DFT results

## HfSnS4 (P2/m)
PBEsol0 results
computed lowest direct band-gap energy E_dir: 2.221 eV

## LuGaO3 (Imma, #74)
HSE06 hybrid DFT results
computed lowest direct band-gap energy E_dir: 5.365 eV

## TaMnCoAl (F-43m, #216)
HSE06 hybrid DFT results
computed lowest direct band-gap energy E_dir: 1.575 eV

## Ba4SiGe3N8 (P-4, #81)
vdW-DF-cx results
computed lowest direct band-gap energy E_dir: 2.692 eV

## ZnInPTe (R3m), on the lattice of ZnInPSe
CAM-B3LYP results
computed lowest direct band-gap energy E_dir: 4.280 eV

## HfSeTe (I212121, #24)
evGW0@r2SCAN results
computed lowest direct band-gap energy E_dir: 3.020 eV

## MgAl10O16 (R3m, #160), uniaxial strain ∥ [1-100]: +1.6%, transverse dimensions constant
HSE06 hybrid DFT results
computed lowest direct band-gap energy E_dir: 6.552 eV
E_strained − E_unstrained: 2.745 meV per atom
longitudinal stress in uniaxial tension (+) or compression (−): 6.376 GPa

## Pb2CaB6O12 (R-3, #148), biaxially strained by -1.5% in the (0001) plane
HSE06 hybrid DFT results
computed lowest direct band-gap energy E_dir: 5.668 eV

## thortveitite-type In2Si2O7, +1.6% [001] uniaxial strain
r2SCAN meta-GGA results
computed lowest direct band-gap energy E_dir: 3.596 eV

## KTlO (C2/m, #12), uniaxial strain ∥ [100]: +1.6%, transverse dimensions constant
HSE12s results
computed lowest direct band-gap energy E_dir: 2.555 eV

## Pb3SnCd2Te6 (P-3m1, #164)
r2SCAN meta-GGA results
remark: doubtful: the gap is so narrow that the bands may be crossed or inverted
computed lowest direct band-gap energy E_dir: 0.544 eV

## LiAlSe2 (I-42d, #122), -2.4% [100] uniaxial strain
HSE06 hybrid DFT results
computed lowest direct band-gap energy E_dir: 4.030 eV
hole eff. mass (directional harmonic avg.): 0.597 m_e
E_strained − E_unstrained: 1.532 meV per atom
longitudinal stress in uniaxial tension (+) or compression (−): -0.850 GPa
experiment: unstrained LiAlSe2 (Pna21): band gap = 3.6 eV (powder, optical band gap)

## C14H10N2 (P21/c, #14)
DD-RSH-CAM results
computed lowest direct band-gap energy E_dir: 4.592 eV

## LaScO3 (P3m1, #156)
GW (G0W0 from PBE) results
computed lowest direct band-gap energy E_dir: 5.635 eV
experiment: LaScO3 (Pnma): band gap = 6.0 eV (onset of optical conductivity)

## SrTlO6Br (P312, #149), lattice parameters set to SrTlO6I values
DD-r2SCANH results
computed lowest direct band-gap energy E_dir: 3.185 eV

## K2NaYCl6 (R-3, #148), biaxially strained by +1.5% in the (0001) plane
DFT (PBEsol) results
computed lowest direct band-gap energy E_dir: 5.168 eV